First-principles data

Calculations on fcc Au with WC yield a N(E) within ~0.2 eV of E_F of 0.284 states/eV per atom, a mean Fermi speed of 13.37 10⁵ m/s, a Hill shear modulus of 23.70 GPa, a VRH Young's modulus of 68.04 GPa, an elastic constant C11 of 192.3 GPa and an elastic constant C12 of 166.1 GPa. Measurements on it find a shear modulus of 27 GPa, a Young's modulus of 77 GPa (298 K, commercially pure), a C11 of 192.5 GPa (single crystal, 300 K) and a C12 of 162.98 GPa (single crystal, 296.5 K).
With DFT-PBEsol, we obtain for NaCdP [P6_3mc, no. 186] (remark: without LO-TO splitting) a top zone-centre optical mode of 277 cm^-1.
With GLLB-SC, we obtain for zincblende InP [F-43m, no. 216] (+1% (001) biaxial strain) a computed smallest valence-to-conduction band gap at the same k-point of 1.013 eV. In the lab, unstrained InP (zincblende, F-43m) shows a band gap of 1.29 eV (300 K).
With DFT (LDA), we obtain for Ge2SbTe2I3 [Cmcm, no. 63] a N(E) within ~0.4 eV of E_F of 0.162 states/eV per atom.
Calculations on C14 HfFe2 (under 10 GPa) with RPBE yield a N(E) within ~0.4 eV of E_F of 0.806 states/eV per atom, a spin polarization around the Fermi energy of -6.24 % and a maximum atom-resolved spin moment of 1.756 μ_B.
Calculations on B3P2As [I-4m2, no. 119] (+1% uniaxial strain parallel to [100]) with r²SCAN+D3(BJ) yield a CBM effective mass of 0.32 mₑ.
Calculations on BaSrTi2O6 [Fm-3m, no. 225] with DFT (LDA) (remark: doubtful: it includes the strain energy of another functional's geometry) yield an E_f of -3.53 eV/atom.
Calculations on CPb3 [P-4m2, no. 115] with PET-OMat-S (machine-learned potential) yield a lowest optical phonon frequency at Γ (imaginary shown as negative) of 25.12 cm^-1.
Calculations on MoB2 [P6/mmm, no. 191] (constrained to the VB2 lattice) with PET-MAD-S 1.6 (machine-learned potential) yield a Hill shear modulus of 202.5 GPa, a VRH Young's modulus of 529.3 GPa, an elastic constant C11 of 676.0 GPa, an elastic constant C12 of 282.9 GPa, an elastic constant C13 of 381.2 GPa and an elastic constant C33 of 680.4 GPa. Experimentally, unstrained MoB2 (phase not stated) has a Young's modulus of 569 GPa.
Calculations on KLaZr2O6 [I-42m, no. 121] (+2.4% (001) biaxial strain) with DFT-PBEsol yield a CBM effective mass of 1.25 mₑ.
Calculations on V3Si [P6_3/mmc, no. 194] with DFT-PBEsol yield a net spin moment of 0.09 μB/atom.
Calculations on Fe3Co2 [C2/m, no. 12] (+1% (010) biaxial strain) with PET-OMat-S (machine-learned potential) yield a V/N of 11.6 Å³ per atom.
With PBE+D3(BJ), we obtain for ordered W0.5Mo0.5S2 [Pmma, no. 51] (under 3 GPa) a largest S–ligand distance in the first coordination shell of 2.397 Å and a (V − V_0)/V_0 of -4.635 %.
With DFT (LDA), we obtain for V2GaO4 [Fd-3m] (+1% biaxial strain in the (110) plane) a computed VBM–CBM gap of 0.00 eV.
Calculations on WP2 [C2/m, no. 12] (-1.5% (001) biaxial strain) with DFT-PBE yield an a-axis length of 8.398 Å, a lattice parameter b of 3.142 Å, a lattice parameter c of 7.550 Å, a mass per unit volume of 9.349 g/cc, an average distance from each atom to its closest neighbor of 2.381 Å and a shortest P–X distance (X in the first shell) of 2.178 Å. In experiments on WP2 (alpha, monoclinic OsGe2-type, C2/m), a = 8.49, b = 3.162, c = 7.456 Å (single crystal, single-crystal X-ray diffraction, on the paper's own axes). In experiments on unstrained WP2 (α, C2/m), the density is 9.3 g/cm³.
With MACE-MPA-0+D3(BJ) (machine-learned potential), we obtain for SnPbSi2O8 [Imm2] an E_f of -2.03 eV/atom.
Calculations on Ni2CoPd [P4/mmm, no. 123] with EAM (force field) yield a Hill shear modulus of 55.68 GPa, a VRH Young's modulus of 149.3 GPa, an elastic constant C11 of 255.0 GPa, an elastic constant C12 of 85.72 GPa, an elastic constant C13 of 136.8 GPa and an elastic constant C33 of 181.7 GPa.
With DFT-PBE, we obtain for a 2D sheet of ordered In0.5Ga0.5Se (+3.2% uniaxial strain along the shortest lattice vector) a computed smallest valence-to-conduction band gap at the same k-point of 1.669 eV.
Calculations on SiSn [Cm] (-3% uniaxial strain along [010], other dimensions held) with SevenNet-l3i5 (machine-learned potential) yield an E_strain of 7.509 meV per atom and a tension-positive uniaxial stress of -2.994 GPa.
With DFT-r2SCAN, we obtain for ThPt2 [Fd-3m, no. 227] (constrained to the ThIr2 lattice) an average distance from each atom to its closest neighbor of 2.870 Å and a ⟨d⟩ from the Pt site to its 6 NNs of 2.713 Å.
Calculations on BaSrZr2O6 [P4/mmm, no. 123] with MACE-MPA-0+D3(BJ) (machine-learned potential) yield a V/N of 14.9 Å³ per atom.
Calculations on orthorhombic tridymite (SiO2) [C222_1, no. 20] (-0.75% uniaxial strain parallel to [100]) with HSE06@PBE yield a computed VBM–CBM gap of 7.35 eV. When unstrained SiO2 (phase not stated) is measured, the band gap is 9.0 eV (300 K).
With HSE06@PBE, we obtain for AlAsO4 [P3_121, no. 152] a computed smallest valence-to-conduction band gap at the same k-point of 6.267 eV.
With DFT (LDA), we obtain for InGaAl2Se6 [Cm, no. 8] (+1.2% (001) biaxial strain) a CBM effective mass of 0.20 mₑ.
Calculations on PtTe [P63/mmc] (at 1 GPa) with DFT-PBE yield a N(E) within ~0.2 eV of E_F of 0.532 states/eV per atom and a mean Fermi speed of 6.806 10⁵ m/s.
Calculations on Ag2CuAl2 [R3m] with EAM (force field) yield a lowest optical phonon frequency at Γ (imaginary shown as negative) of 51.14 cm^-1.
Calculations on TaNbP2 [Cm] with PET-OMat-S (machine-learned potential) yield a Hill shear modulus of 123.0 GPa, a VRH Young's modulus of 305.1 GPa, a maximum phonon frequency at Γ (simulation cell) of 393.0 cm^-1 and an energy relative to the Pmm2 ordering of 0.157 meV per atom.
With DFT-PBEsol, we obtain for WMo2N3 [Cm, no. 8] a V/N of 9.9 Å³ per atom.
Calculations on orthorhombic NiGe [Pnma] (-3.6% biaxial strain in the (001) plane, other dimensions held) with DFT-PBEsol yield an average distance from each atom to its closest neighbor of 2.279 Å, a shortest Ni–X distance (X in the first shell) of 2.279 Å and a largest Ni–ligand distance in the first coordination shell of 2.729 Å.
With DFT-PBEsol, we obtain for HgBe3S2Te2 [P3m1, no. 156] a mass per unit volume of 5.421 g/cc, an average distance from each atom to its closest neighbor of 2.291 Å, an a-axis length of 3.440 Å, a lattice parameter c of 16.35 Å and a ⟨d⟩ from the Be site to its 4 NNs of 2.237 Å.
Calculations on HfSSe [P3m1, no. 156] (under 0.5 GPa) with PBE+D3(BJ) yield a computed smallest valence-to-conduction band gap at the same k-point of 1.566 eV.
Calculations on V7ZnO12 [P-1, no. 2] with PBE+U yield an a-axis length of 6.405 Å, a lattice parameter b of 6.481 Å and a lattice parameter c of 6.514 Å.